compound; symmetry; functional; remark; result; expt.
Mg(BF4)F; C2/c; HSE06; -; theoretical least direct gap 9.96 eV; -
orthorhombic Gd4Mo4O11; Pbam; HSE06; -; theoretical least direct gap 0.75 eV; -
orthorhombic K2C2O4 (potassium oxalate); Pbam; HSE06; -; theoretical least direct gap 4.43 eV; -
tetragonal ordered AgIn0.5Ga0.5S2; I-4; HSE06; -; "theoretical least direct gap 1.85 eV; theoretical band gap with spin-orbit coupling 1.84 eV; density 4.72 g/cm³; energy above competing phases 0 meV/atom"; -
LiTaSiO5; C2/c; HSE06; -; theoretical least direct gap 5.45 eV; -
triclinic Ag2CdGeTe3Se; P1; HSE06; -; theoretical least direct gap 0.92 eV; -
tetragonal Cs2NbSeBr5; I4mm; HSE06; -; "theoretical least direct gap 2.25 eV; theoretical band gap with spin-orbit coupling 2.11 eV"; -
wurtz-stannite Ag2CdGeS4; -; HSE06; -; "theoretical least direct gap 1.78 eV; theoretical band gap with spin-orbit coupling 1.78 eV"; Ag2CdGeS4 (Pna21): band gap 2.32 eV (UV/vis/NIR diffuse reflectance)
perovskite samarium chromite; -; HSE06; 4f levels left out; theoretical least direct gap 4.49 eV; -
tetragonal Tl2CdSnTe4; I-42m; HSE06; -; "theoretical least direct gap 0.93 eV; theoretical band gap with spin-orbit coupling 0.70 eV"; -
CaGa2O4; P21/c; HSE06; -; "theoretical least direct gap 4.88 eV; theoretical band gap with spin-orbit coupling 4.88 eV"; -
rhombohedral TlSbTe2 (thallium antimony telluride); R-3m; HSE06; -; theoretical least direct gap 0.32 eV; -